Simulation summary

- InAl3N2As2 (P3m1): r2SCAN V/N 17.5 Å³ per atom
- Nb2Os3Sn2 (R3m): HSE06 V/N 17.6 Å³ per atom
- Mg3O2Se (Immm, No. 71): SevenNet-0 (machine-learned potential) V/N 13.7 Å³ per atom
- BaPdO3 (P6_3mc, No. 186), ε_[11-20] = +1.2%, uniaxial: PET-OMat-S (machine-learned potential) V/N 15.9 Å³ per atom
- GeSn3 (Cmme): GFN1-xTB (tight binding) V/N 32.4 Å³ per atom
- KLiTe (P4/nmm, No. 129): PBEsol+D3(BJ) V/N 27.1 Å³ per atom [expt.: volume = 30.12 Å³/atom (diffraction)]
- half-Heusler MgPtSb (F-43m): LAK V/N 21.3 Å³ per atom
- PdNiGe (P4/nmm, No. 129), ε_[001] = +0.5%, uniaxial: r2SCAN V/N 13.5 Å³ per atom
- La2Pt4ZnAg3 (C222), -1% biaxial strain in the (100) plane: SevenNet-l3i5 (machine-learned potential) V/N 20.6 Å³ per atom
- BaRhCoP2 (I-4m2, No. 119): MS-PBEl V/N 18.7 Å³ per atom
- NaGaS2 (P-3m1, No. 164): WC V/N 18.7 Å³ per atom
- Au5Al3 (Cmmm, No. 65): PBEsol V/N 16.2 Å³ per atom
- WVC (P-3m1, No. 164): r2SCAN+SOC V/N 11.7 Å³ per atom
- Na3MnH6 (R-3, No. 148), ε_biax = -2.4% in the (11-20) plane: r2SCAN V/N 10.3 Å³ per atom
- SrO2 (Immm, No. 71), ε_[100] = +2%, uniaxial: MACE-MPA-0+D3(BJ) (machine-learned potential) V/N 15.5 Å³ per atom [expt.: unstrained SrO2 (I4/mmm): volume = 13.76 Å³/atom (diffraction)]
- NbAu2Zn3 (P4/mmm, No. 123): PBEsol V/N 15.4 Å³ per atom
- BaO2 (Cmcm, No. 63): PBEsol V/N 19.9 Å³ per atom [expt.: BaO2 (I4/mmm): volume = 16.33 Å³/atom (diffraction)]
- AuGaSnS4 (I-4, No. 82): mBEEF V/N 24.2 Å³ per atom
- CuPt-type In0.5Al0.5P, ε_biax = -3% in the (0001) plane: PBEsol V/N 21.9 Å³ per atom
- Y3AuZn2 (P4/mmm): r2SCAN V/N 22.7 Å³ per atom
- YSc2AlN4 (R-3m, No. 166), ε_biax = +1.6% in the (10-10) plane: r2SCAN+D3(BJ)-ATM V/N 11.6 Å³ per atom
- ZrTiNbPd (Cmm2, No. 35): PET-OMat-S (machine-learned potential) V/N 18.1 Å³ per atom
- NaBC (P6_3/mmc, No. 194): HSE06 V/N 9.4 Å³ per atom
- ScRhZnAu (Pmmm, No. 47): PET-MAD-S 1.6 (machine-learned potential) V/N 15.9 Å³ per atom
- Ba2BiSbO6 (R-3), +2% biaxial strain in the (0001) plane: PET-OMAD-S (machine-learned potential) V/N 16.0 Å³ per atom [expt.: unstrained Ba2BiSbO6 (R-3): volume = 15.66 Å³/atom (diffraction)]
- TaPd3 (Fmmm): EAM (force field) V/N 15.7 Å³ per atom [expt.: TaPd3 (I4/mmm): volume = 15.01 Å³/atom (diffraction)]
- LiAg3TiSeS3 (R3m, No. 160): SevenNet-0+D3(BJ) (machine-learned potential) V/N 23.2 Å³ per atom
- TiNbCN (R-3m): PBEsol V/N 10.2 Å³ per atom
- ordered Mg0.5Zn0.5O (P-4m2, No. 115), ε_biax = +1% in the (001) plane: vdW-DF-C09 V/N 12.1 Å³ per atom
- Zn2SeTe (I-42d): r2SCAN V/N 25.5 Å³ per atom
- ZrCu2Ni2Ga (Imm2, No. 44): PET-OMat-S (machine-learned potential) V/N 13.5 Å³ per atom
- SrHfPdAs2 (I-4m2, No. 119): HISS V/N 23.0 Å³ per atom